Calculated properties

r2SCAN meta-GGA run on SnGa2Co3Ge (space group C2/c, #15), nonmagnetic calculation finished: average DOS within approximately ±0.4 eV of the Fermi level = 0.579 states/eV per atom, E − E(FM start) = 67.79 meV per Co atom
DFT (PBEsol) run on MnPd5As (space group P4/mmm), -3% biaxial strain in the (001) plane (remark: not the ground state) finished: atomic volume = 14.8 Å³ per atom
HSE06 hybrid DFT run on MoTaSi2C4 (space group P3m1, #156), 30% unlike-species pairs, P3m1 ordering finished: calculated bandgap energy = 0.00 eV
HSE06 hybrid DFT run on Cu2NiTi (space group P2_1/m, #11), -1% (001) biaxial strain finished: atomic volume = 12.5 Å³ per atom
HSE06 hybrid DFT run on Sc2Cu2SiGeSe8 (space group C2, #5) finished: calculated minimum direct band gap = 2.179 eV
DFT (PBEsol) run on Ti6PdSe2 (space group P-62m) (remark: without LO-TO splitting) finished: ω_max(Γ) = 311 cm^-1
SOGGA run on Mn6Si3Ge (space group R3m, #160), under an applied pressure of 12 GPa finished: average DOS within approximately ±0.2 eV of the Fermi level = 0.929 states/eV per atom, spin polarization near EF = 58.50 %, largest local magnetic moment (spin contribution) = 0.978 Bohr magnetons
MACE-MPA-0 (machine-learned potential) run on Zn2MnSrBaAs2O2 (space group I4mm, #107), under biaxial strain of +1% in the (001) plane, other dimensions fixed finished: strain-induced change in total energy = 1.940 meV atom⁻¹, mean in-plane stress σ∥ (positive = tensile) = 1.611 GPa
r2SCAN meta-GGA run on Cr3HfC2N2 (space group R-3m, #166) (remark: not the ground state; doubtful) finished: softest optical mode frequency at q = 0 (negative if unstable) = 114.8 cm^-1
PET-OMat-S (machine-learned potential) run on ZnNi2Y (space group Pmma, #51) finished: softest optical mode frequency at q = 0 (negative if unstable) = 71.97 cm^-1
HISS run on Ni3Sb2 (space group Ibam, #72), -1% (001) biaxial strain finished: atomic volume = 15.1 Å³ per atom
DFT (PBEsol) run on ZnFe2RuC (space group P4/mmm, #123), ε = +3.6% along [001], all other strain components zero finished: strain-induced change in total energy = 21.31 meV atom⁻¹, uniaxial stress (tension positive) = 16.08 GPa
HSE06 hybrid DFT run on TaN (space group P-62m, #189), uniaxial strain ε = +1% along [1-100] (remark: doubtful: the average over energy may be far from the value at the Fermi level itself, and can even change the other way) finished: average DOS within approximately ±0.2 eV of the Fermi level = 0.065 states/eV per atom
HSE06+D3 run on SiCl3 (space group R-3, #148), under an applied pressure of 1 GPa finished: threshold energy for strong absorption (10 per micrometer) = 6.491 eV, reflectance R at λ = 589 nm = 6.872 %, refractive index at 589 nm = 1.710, Im(ñ) at 589 nm = 0.000, refractive index at 193 nm = 2.292, Im(ñ) at 193 nm = 0.058
r2SCAN+rVV10 run on TiZrSe2Te2 (space group P-3m1, #164) finished: formation energy per atom = -1.13 eV per atom
HSE06 hybrid DFT run on SrI2 (space group P6_3/mmc, #194) finished: formation energy per atom = -1.73 eV per atom [observed: SrI2 (orthorhombic, Pbca): formation enthalpy = -568 kJ/mol]
PET-MAD-S 1.6 (machine-learned potential) run on Hg2Mg3S4Se (space group I-4m2) finished: single-crystal elastic constant C44 = 24.76 GPa, Poisson's ratio from the Hill-averaged bulk and shear moduli = 0.360, speed of sound (longitudinal, polycrystalline) = 4.097 km/s, transverse sound velocity vt of the polycrystalline aggregate = 1.916 km/s, θD from the mean sound velocity = 220.4 K
DFT (PBEsol) run on pre-perovskite TiPbO3 finished: calculated minimum direct band gap = 2.118 eV
HSE06 hybrid DFT run on As5P, isolated sheet finished: calculated minimum direct band gap = 0.837 eV
SG4 run on In7N2P5 (space group I-4m2) finished: calculated bandgap energy = 0.00 eV
DFT (PBEsol) run on NiY6Ge2 (space group P-62m, #189), -2% (10-10) biaxial strain finished: atomic volume = 23.5 Å³ per atom
PET-OMat-S (machine-learned potential) run on SnCuPtSc (space group F-43m, #216) (remark: without LO-TO splitting) finished: ω_max(Γ) = 209 cm^-1
OFR2 run on SnMn3 (space group Fm-3m, #225) (remark: not the ground state) finished: atomic volume = 14.1 Å³ per atom [observed: SnMn3 (P63/mmc): volume = 15.77 Å³/atom (diffraction)]
DFT (PBEsol) run on TlGeTe3 (space group P21/m), at 1.5 GPa (remark: doubtful: the cells may differ in a second way, such as a distortion that only some of them made, so their differences needn't come from the stated change) finished: average DOS within approximately ±0.2 eV of the Fermi level = 0.375 states/eV per atom
r2SCAN meta-GGA run on Ni3Sb4 (space group C2/m, #12), under an applied pressure of 7.5 GPa finished: atomic volume = 17.5 Å³ per atom
DFT-LDA run on HfO2 (space group Pmn2_1, #31), shear strain of +2.25% between the [100] and [010] directions finished: electron effective mass m* = 1.06 mₑ
HSE06 hybrid DFT run on CrCuSrS3 (space group P2_1/m, #11), ↑↑↓↓ spin order finished: total magnetic moment per atom = 0.00 μ_B/atom
PET-MAD-S 1.6 (machine-learned potential) run on Al4Nb2Lu (space group I4/mmm, #139), +3% (001) biaxial strain finished: strain-induced change in total energy = 21.21 meV atom⁻¹, mean in-plane stress σ∥ (positive = tensile) = 5.984 GPa
PET-MAD-S 1.6 (machine-learned potential) run on Sc3Cu3SiSe8 (space group P-4, #81) (remark: without LO-TO splitting) finished: ω_max(Γ) = 410 cm^-1
LDA (VWN) run on MgMnCoPt (space group F-43m) finished: total magnetic moment per atom = 1.08 μ_B/atom
CAM-B3LYP run on TiCaP2O8 (space group C2/m, #12), +1.2% (100) biaxial strain finished: calculated minimum direct band gap = 7.259 eV, median optical transition energy E_med = 15.55 eV
DFT (PBEsol) run on CdBaPCl (space group R3m, #160) finished: hole conductivity effective mass (directional harmonic mean) = 0.331 mₑ, single-crystal elastic constant C11 = 72.09 GPa, single-crystal elastic constant C12 = 21.07 GPa, single-crystal elastic constant C13 = 8.17 GPa, single-crystal elastic constant C33 = 15.47 GPa